Calculated properties

When cubic Ca2O6RuZr (space group Fm-3m) is calculated with GGA-PBEsol, the average DOS within approximately ±0.2 eV of the Fermi level is 0.274 states/eV per atom, the spin polarisation in the vicinity of the Fermi level is -66.53 % and the maximum spin magnetic moment on a single atom is 1.390 Bohr magnetons.
When cubic Cl6CsKTe (space group F-43m) (ε_[110] = +2%, uniaxial) is calculated with PET-MAD-S 1.6 (machine-learned potential), the atomic volume is 31.2 A^3/atom.
We ran Vashishta (force field) on 15R-SiC (space group R3m) (+1.2% biaxial strain in the (0001) plane) and found that its atomic volume is 10.5 A^3/atom. Experimentally, unstrained SiC (P3m1) has a volume of 10.35 Å³/atom (diffraction).
We ran GGA-PBE on cubic O3SrZr and found that its B0 is 148 GPa. As measured, O3SrZr (Pnma) has a bulk modulus of 157 GPa (powder, quoted from McKnight et al. and Knight and Bull).
When orthorhombic AlB4Sc (space group Pmmm) is calculated with RPBE, the average DOS within approximately ±0.2 eV of the Fermi level is 0.233 states/eV per atom.
When hexagonal GeO4Ti (space group P6_3mc) is calculated with MACE-MPA-0 (machine-learned potential), the E_form is -2.46 eV per atom.
We ran DFT-LDA on trigonal MoSe6Te2W3 (space group P3m1) (+0.75% biaxial strain parallel to (0001)) and found that its effective mass of electrons is 0.55 m₀.
When tetragonal SbSeTh (space group P4/nmm) is calculated with GGA-PBEsol, the average DOS within approximately ±0.2 eV of the Fermi level is 0.430 states/eV per atom, the arithmetic mean of the Voigt and Reuss shear moduli is 40.26 GPa, the Young's modulus (Voigt–Reuss–Hill average) is 104.7 GPa, the stiffness matrix element C11 is 128.7 GPa, the stiffness matrix element C12 is 89.29 GPa and the stiffness matrix element C13 is 49.69 GPa.